Tl (space group Fm-3m) | PBEsol | average volume per atom 28 Å³ per atom [experimental value: Tl (P63/mmc): volume 28.57 Å³/atom (297 K, diffraction)]
PdFe2 (space group Immm, #71) | vdW-DF2 (remark: doubtful: it relaxed to a cell whose proportions differ from the given one's by over 8%) | average volume per atom 15 Å³ per atom